Simulation summary

With PET-MAD-S 1.6 (machine-learned potential), we obtain for a neutral Nb monovacancy (site 1 of 3) in Nb7Rh (R-3m) (32-atom simulation cell, Rh-rich chemical potentials) a defect formation energy of 2.71 eV. Calculations on neutral antisite Ni on the Fe sublattice (next to 9 Fe and 3 Mn) in MnFe2Ni (P3m1) (simulation box of 36 atoms) with GGA-PBEsol yield a density of states within about 0.4 eV of the Fermi level of 1.333 states/eV per atom, a spin polarisation near the Fermi level of -2.16 %, a net spin moment of the cell of 12.52 μB and a largest spin moment on one atom of 1.581 μB. With r2SCAN meta-GGA, we obtain for a neutral Ge monovacancy (site 1 of 3) in Sn7Ge3Si4 (P1) (42-atom host supercell, chemical potentials taken from the elemental phases) (remark: doubtful: a label or description may not fit the structure that was computed) a defect formation energy of 2.27 eV. With r2SCAN+D3(BJ)-ATM, we obtain for a (11-20)-oriented surface of Zr2Nb2CN3 (R3m) (6.4 Å thick film) a work function of 3.16 eV. With vdW-DF3-opt2, we obtain for a Cu atom occupying an Ag lattice site in tetragonal AgInS2 (1 out of 8) a calculated gap between filled and empty levels of 0.168 eV. With AM05, we obtain for NiAu4 (I4/m) an energy of formation of 0.08 eV per atom. With r2SCAN meta-GGA, we obtain for WRh3Al2 (P4/mmm) a calculated band gap of 0.00 eV. As measured, undoped NiMoO4 (P2/c) has a band gap of 1.7 eV (polycrystal, 295 K, optical reflectance edge). With HISS, we obtain for a Se atom occupying a Mo lattice site in wolframite-type NiMoO4 (1 out of 4) (remark: not the ground state) a calculated widest gap near the Fermi level of 3.697 eV, a calculated gap between filled and empty levels of 3.697 eV, a net spin moment of the cell of 8 μB and a largest spin moment on one atom of 1.773 μB.